First-principles data

[EAM (force field)] Pd3Ni3Co2Fe2 in Pm, #6, 1 + 1 superlattice: shear modulus (VRH average) = 40.99 GPa, modulus of elasticity (Hill average) = 113.4 GPa, Poisson's ratio (Hill) = 0.383, longitudinal wave speed cL in a polycrystal = 4.726 km/s, aggregate shear-wave velocity VS = 2.057 km/s, Debye temperature from elastic constants = 298.6 K
[r2SCAN-L] FeCo2Zn in Fm-3m (remark: doubtful: it includes the strain energy of another functional's geometry): ΔHf = -0.05 eV per atom
[PET-OMat-S (machine-learned potential)] ordered Hf0.5Zr0.5B2 in P6/mmm, #191, 1 + 1 superlattice: c44 = 253.5 GPa, Poisson's ratio (Hill) = 0.127, longitudinal wave speed cL in a polycrystal = 7.957 km/s, aggregate shear-wave velocity VS = 5.199 km/s, Debye temperature from elastic constants = 784.3 K
[r2SCAN meta-GGA] CdTi2 in I4/mmm, #139: ΔHf = -0.09 eV per atom
[PET-OMat-S (machine-learned potential)] L10 IrV in P4/mmm, #123: atomic volume = 13.9 A^3/atom; vs expt.: volume = 13.79 Å³/atom (diffraction)
[mBEEF] Cu3Pd2Ni2Mn in P4mm, #99, 1 + 1 superlattice: electronic DOS in a window of about ±0.4 eV centered on the Fermi energy = 0.727 states/eV per atom, spin polarisation of the electronic states near the Fermi level = -29.15 %, maximum local spin moment = 3.882 μ_B
[SevenNet-l3i5 (machine-learned potential)] PdCo5 in P-6m2, #187: ΔHf = 0.01 eV per atom
[optPBE-vdW] Nb2Cd3Ir3 in R-3m, 1 + 1 superlattice: ΔHf = 0.09 eV per atom
[r2SCAN-L] PbGe3C in Imm2, #44 (remark: doubtful: it includes the strain energy of another functional's geometry): ΔHf = 0.43 eV per atom
[rVV10] Ta2S in P4/nmm: ΔHf = -0.61 eV per atom
[r2SCAN meta-GGA] HfTi2CrC4 in Cm, #8 (remark: doubtful: it includes the strain energy of another functional's geometry): ΔHf = -0.72 eV per atom
[RPA@r2SCAN] CuIrRuNb in Pmmm, #47: ΔHf = -0.23 eV per atom
[DFT-LDA] hexagonal close-packed Al: compression modulus = 80 GPa; vs expt.: Al (fcc, Fm-3m): bulk modulus = 76 GPa (298 K, from elastic constants)
[HSE06 hybrid DFT] AuCsSe2 in P4/mbm, #127: calculated density = 6.047 g/cc, average nearest-neighbor distance = 2.802 Å, cell length a = 8.448 Å, c-axis length = 3.754 Å, avg. distance from Se to its 2 NNs = 2.484 Å
[DFT (PBEsol)] Mn2B in I4/mcm, #140 (remark: doubtful: the average over energy may be far from the value at the Fermi level itself, and can even change the other way): electronic DOS in a window of about ±0.4 eV centered on the Fermi energy = 0.973 states/eV per atom
[DFT (PBEsol)] NbRuO4 in Cmmm, 1 + 1 superlattice: atomic volume = 11.0 A^3/atom
[GFN1-xTB (tight binding)] zincblende Si0.5Ge0.5 in F-43m, #216: compression modulus = 76 GPa
[PET-MAD-S 1.6 (machine-learned potential)] ZnMg3SeSTe2 in Pm, #6, 2 + 2 superlattice: compression modulus = 45 GPa
[PET-OMat-S (machine-learned potential)] Co3ScB2 in P6/mmm, #191: ΔHf = -0.54 eV per atom
[HSE06 hybrid DFT] AlTiW2Ta4 in P4/mmm, #123, 1 + 1 superlattice: calculated VBM–CBM gap = 0.00 eV
[WC] RhIrW2 in Pmma, #51, 1 + 1 superlattice: electronic DOS in a window of about ±0.4 eV centered on the Fermi energy = 0.704 states/eV per atom
[PET-OMat-S (machine-learned potential)] Al2Co2Sc in I4/mmm, #139: shear modulus (VRH average) = 33.23 GPa, modulus of elasticity (Hill average) = 90.69 GPa, c11 = 155.4 GPa, c12 = 88.27 GPa, c13 = 91.73 GPa, c33 = 150.8 GPa
[DFT (PBEsol)] Zn4S2SeTe in P-4m2, #115 (remark: doubtful): mh* (harmonic average over directions) = 0.268 m_e
[SOGGA] NiCoSi2 in P2_1/m, #11, 1 + 1 superlattice: electronic DOS in a window of about ±0.4 eV centered on the Fermi energy = 0.391 states/eV per atom
[HSE06 hybrid DFT] NbTaLi2O4 in P-6m2, #187, 1 + 1 superlattice: ΔHf = -2.52 eV per atom
[r2SCAN meta-GGA] Ni2Ti2SiGe in P2_1/m, #11, 2 + 2 superlattice: electronic DOS in a window of about ±0.4 eV centered on the Fermi energy = 0.483 states/eV per atom
[RPA@r2SCAN] ScRbS2 in R3m, #160: ΔHf = -2.06 eV per atom
[r2SCAN meta-GGA] ordered NbMo2.5W2.5 in P2/m, #10, 1 + 1 superlattice: calculated density = 13.63 g/cc, average nearest-neighbor distance = 2.734 Å, cell length a = 6.356 Å, lattice parameter b = 3.180 Å, c-axis length = 10.06 Å, β angle of the conventional unit cell = 108.3 °
[r2SCAN meta-GGA] WZr2Si2 in P4/mbm, #127: ΔHf = -0.78 eV per atom
[HISS] WBC in P2/c, #13, 2 + 2 superlattice: electronic DOS in a window of about ±0.4 eV centered on the Fermi energy = 0.248 states/eV per atom
[BLYP] SnCo2Cu in P4/mmm, #123: net magnetization = 0.30 μB/atom
[r2SCAN meta-GGA] Rh2Ti in C2/m, #12: avg. distance from Rh to its 12 NNs = 2.724 Å